First-principles data

Task: estimate the HSE06 hybrid DFT result for SrMgPdSi2 [I-4m2].
Answer: atomic volume 19.7 Å3/atom

Task: estimate the HISS+SOC result for PbZn3Se4 [R3m].
Answer: conduction-band effective mass 0.65 m₀

Task: estimate the PBEsol+D3(BJ) result for wurtzite BP (+1% biaxial strain in the (10-10) plane).
Answer: atomic volume 11.7 Å3/atom
As measured, unstrained BP (F-43m) has a volume of 11.68 Å³/atom (diffraction).

Task: estimate the HSE06 hybrid DFT result for orthorhombic CdHg4STe4 [#44] (on the lattice of MgHg4STe4).
Answer: computed E_g^dir 0.157 eV

Q: What does r²SCAN+rVV10 give for LiLa2NbO6 [P21/c] (+4.5% shear strain between [001] and [010])?
A: The ΔE vs. the undeformed cell is 5.527 meV per atom and the τ_shear is 3.089 GPa.

Task: estimate the vdW-DF3-opt2 result for orthorhombic ordered Ge0.5Si2.5C [#38] (at 4.5 GPa).
Answer: computed bandgap energy 0.00 eV

Q: What does PBEsol+D3 give for tetragonal NaLiTeO4 [#82] (remark: doubtful: it relaxed to a cell whose proportions differ from the given one's by over 8%)?
A: The computed bandgap energy is 2.85 eV.

Task: estimate the HSE06 hybrid DFT result for orthorhombic ordered Al0.25Ga0.75N [#25].
Answer: computed bandgap energy 3.54 eV
As measured, Al0.25Ga0.75N (alloy) has an optical gap of 4.2 eV (film, nanostructure, 10 K, approximate absorption edge, waveguide layer in GaN quantum dot heterostructure, photoluminescence excitation).

Q: What does DFT-LDA give for rhombohedral NaGeP [#160] (remark: without LO-TO splitting)?
A: The top zone-centre optical mode is 370 cm⁻¹.

Q: What does HSE06 hybrid DFT give for orthorhombic MoP2 [#36] (+1% biaxial strain in the (100) plane)?
A: The atomic volume is 14.6 Å3/atom.

Task: estimate the PBE0+SOC result for tetragonal SrWS4 [#88] (remark: without LO-TO splitting).
Answer: top zone-centre optical mode 493 cm⁻¹

Task: estimate the WC result for tetragonal CdHgSnGeAs4 [#82].
Answer: near-Fermi-level density of states (DOS, window half-width ≈ 0.4 eV) 0.197 states/eV per atom